Calculated properties

Compound & Space group & Method & Remark & Result & measured \\
\hline
Ba2SrSnN & R-3m & r2SCAN+rVV10 & - & maximum magnetic moment on an individual atom 0.48 μ_B; magnetization 0.00 T; abs((N_↑ − N_↓)/(N_↑ + N_↓)) at EF 0.0 %; energy of the lowest non-ferromagnetic order relative to the ferromagnetic state -4 meV per magnetic atom & - \\
LiMn4O8 & I4_1/a & r2SCAN+U & the magnetic order is undecided & maximum magnetic moment on an individual atom 2.97 μ_B; magnetization 1.26 T; abs((N_↑ − N_↓)/(N_↑ + N_↓)) at EF 100 % & - \\
Cs3Ni2AsO2(AsO4)2 & P1 & r2SCAN+U & the magnetic order is undecided & maximum magnetic moment on an individual atom 1.72 μ_B; magnetization 0.00 T & - \\
Fe5Co7Si8 & P-1 & r²SCAN & - & maximum magnetic moment on an individual atom 2.94 μ_B; magnetization 0.83 T; abs((N_↑ − N_↓)/(N_↑ + N_↓)) at EF 98 %; energy of the lowest non-ferromagnetic order relative to the ferromagnetic state 70 meV per magnetic atom & - \\
Na3FeSnS5 & C222 & r²SCAN & - & maximum magnetic moment on an individual atom 3.56 μ_B; magnetization 0.00 T; energy of the lowest non-ferromagnetic order relative to the ferromagnetic state -364 meV per magnetic atom & - \\
rock-salt GdAs & - & r²SCAN & - & maximum magnetic moment on an individual atom 7.03 μ_B; magnetization 0.00 T; abs((N_↑ − N_↓)/(N_↑ + N_↓)) at EF 0.0 %; energy of the lowest non-ferromagnetic order relative to the ferromagnetic state -4 meV per magnetic atom & - \\
Na3Mn2Co2P4 & I4mm & r²SCAN & - & maximum magnetic moment on an individual atom 3.51 μ_B; magnetization 0.09 T; abs((N_↑ − N_↓)/(N_↑ + N_↓)) at EF 2 %; energy of the lowest non-ferromagnetic order relative to the ferromagnetic state -181 meV per magnetic atom & - \\
EuGa2Te4 & I422 & PBE & - & maximum magnetic moment on an individual atom 6.88 μ_B; magnetization 0.00 T; abs((N_↑ − N_↓)/(N_↑ + N_↓)) at EF 0.0 %; energy of the lowest non-ferromagnetic order relative to the ferromagnetic state -0.8 meV per magnetic atom & - \\
Na5Cu4O9 & C2/m & r²SCAN & - & maximum magnetic moment on an individual atom 0.82 μ_B; magnetization 0.00 T; energy of the lowest non-ferromagnetic order relative to the ferromagnetic state -82 meV per magnetic atom & - \\
monoclinic FeNbO4 & P2/c & PBE & - & maximum magnetic moment on an individual atom 3.68 μ_B; magnetization 0.00 T; energy of the lowest non-ferromagnetic order relative to the ferromagnetic state -60 meV per magnetic atom & - \\
FeCoRuSi & F-43m & PBE & - & maximum magnetic moment on an individual atom 2.88 μ_B; magnetization 1.13 T; abs((N_↑ − N_↓)/(N_↑ + N_↓)) at EF 26 %; energy of the lowest non-ferromagnetic order relative to the ferromagnetic state 48 meV per magnetic atom & saturation moment per atom = 1.2 μB (5 K, isothermal magnetisation) \\
Na2OsTaO6 & C2/m & r2SCAN+rVV10 & - & maximum magnetic moment on an individual atom 1.21 μ_B; magnetization 0.00 T; abs((N_↑ − N_↓)/(N_↑ + N_↓)) at EF 0.0 %; energy of the lowest non-ferromagnetic order relative to the ferromagnetic state -177 meV per magnetic atom & - \\
Mn2VF6 & P4_2/mnm & r2SCAN+U & - & maximum magnetic moment on an individual atom 4.26 μ_B; magnetization 0.00 T; energy of the lowest non-ferromagnetic order relative to the ferromagnetic state -12 meV per magnetic atom & - \\
NiMnUO6 & P312 & r2SCAN+U & - & maximum magnetic moment on an individual atom 2.71 μ_B; magnetization 0.00 T; energy of the lowest non-ferromagnetic order relative to the ferromagnetic state -3.9 meV per magnetic atom & - \\
NiRhCl6 & P312 & r2SCAN+U & - & maximum magnetic moment on an individual atom 1.63 μ_B; magnetization 0.06 T; abs((N_↑ − N_↓)/(N_↑ + N_↓)) at EF 99 %; energy of the lowest non-ferromagnetic order relative to the ferromagnetic state 21 meV per magnetic atom & - \\
Rb2Cr3Mo3S6 & P-6 & r2SCAN+rVV10 & - & maximum magnetic moment on an individual atom 1.49 μ_B; magnetization 0.00 T; energy of the lowest non-ferromagnetic order relative to the ferromagnetic state -12 meV per magnetic atom & - \\
alpha-MnS & - & r²SCAN & - & maximum magnetic moment on an individual atom 4.30 μ_B; magnetization 0.00 T; energy of the lowest non-ferromagnetic order relative to the ferromagnetic state -116 meV per magnetic atom & ordered moment = 5 μB (α, for Mn, 4.2 K) \\
CsFe2F7 & Amm2 & r2SCAN+U & - & maximum magnetic moment on an individual atom 4.03 μ_B; magnetization 0.00 T; energy of the lowest non-ferromagnetic order relative to the ferromagnetic state -121 meV per magnetic atom & - \\
Au2ReBr6 & P-1 & r2SCAN+rVV10 & - & maximum magnetic moment on an individual atom 1.81 μ_B; magnetization 0.00 T; energy of the lowest non-ferromagnetic order relative to the ferromagnetic state -18 meV per magnetic atom & - \\
Sr3CrO5 & P6_3mc & r2SCAN+U & the magnetic order is undecided & maximum magnetic moment on an individual atom 1.53 μ_B; magnetization 0.16 T; energy of the lowest non-ferromagnetic order relative to the ferromagnetic state 0.0 meV per magnetic atom & - \\
Sr3Fe2O5Br2 & I4/mmm & r²SCAN & - & maximum magnetic moment on an individual atom 3.59 μ_B; magnetization 0.00 T; energy of the lowest non-ferromagnetic order relative to the ferromagnetic state -375 meV per magnetic atom & ordered moment = 4.07 μB (for Fe, at 2 K, by neutron diffraction, on a powder) \\
CrTi2O6 & C2/m & r2SCAN+U & - & maximum magnetic moment on an individual atom 1.82 μ_B; magnetization 0.26 T; energy of the lowest non-ferromagnetic order relative to the ferromagnetic state 4 meV per magnetic atom & - \\
Lu2Fe2Ga11 & I4/mmm & r²SCAN & - & maximum magnetic moment on an individual atom 2.32 μ_B; magnetization 0.00 T; abs((N_↑ − N_↓)/(N_↑ + N_↓)) at EF 0.0 %; energy of the lowest non-ferromagnetic order relative to the ferromagnetic state -60 meV per magnetic atom & - \\
VMoCl4F2 & C2/m & r2SCAN+U & - & maximum magnetic moment on an individual atom 1.71 μ_B; magnetization 0.00 T; energy of the lowest non-ferromagnetic order relative to the ferromagnetic state -13.2 meV per magnetic atom & - \\
LiScFe2P2 & Pmn2_1 & r²SCAN & - & maximum magnetic moment on an individual atom 2.63 μ_B; magnetization 0.00 T; abs((N_↑ − N_↓)/(N_↑ + N_↓)) at EF 0.0 %; energy of the lowest non-ferromagnetic order relative to the ferromagnetic state -71 meV per magnetic atom & - \\
Li4NiCrN4 & P2/c & r²SCAN & - & maximum magnetic moment on an individual atom 1.19 μ_B; magnetization 0.00 T; energy of the lowest non-ferromagnetic order relative to the ferromagnetic state -8 meV per magnetic atom & - \\
TlV4O10 & C2/m & r²SCAN & the magnetic order is undecided & maximum magnetic moment on an individual atom 0.24 μ_B; magnetization 0.00 T; abs((N_↑ − N_↓)/(N_↑ + N_↓)) at EF 0.0 %; energy of the lowest non-ferromagnetic order relative to the ferromagnetic state -2 meV per magnetic atom & - \\
Na7Pd3Pb5 & P31m & r²SCAN & - & maximum magnetic moment on an individual atom 0.05 μ_B; magnetization 0.01 T; abs((N_↑ − N_↓)/(N_↑ + N_↓)) at EF 4 %; energy of the lowest non-ferromagnetic order relative to the ferromagnetic state 0.7 meV per magnetic atom & - \\
Li2Ni3O6 & C2/m & r2SCAN+U & - & maximum magnetic moment on an individual atom 1.65 μ_B; magnetization 0.00 T; energy of the lowest non-ferromagnetic order relative to the ferromagnetic state -5 meV per magnetic atom & - \\
NiAl3O6 & P1 & r2SCAN+U & the magnetic order is undecided & maximum magnetic moment on an individual atom 0.99 μ_B; magnetization 0.13 T; energy of the lowest non-ferromagnetic order relative to the ferromagnetic state 1 meV per magnetic atom & - \\
CsCoO2 & P212121 & r2SCAN+rVV10 & - & maximum magnetic moment on an individual atom 2.49 μ_B; magnetization 0.00 T; energy of the lowest non-ferromagnetic order relative to the ferromagnetic state -273 meV per magnetic atom & CsCoO2 (Cmce): ordered moment = 2.628 μB (for Co, 300 K, neutron powder diffraction) \\
Cu3MgO4 & P-1 & r²SCAN & - & maximum magnetic moment on an individual atom 0.65 μ_B; magnetization 0.00 T & - \\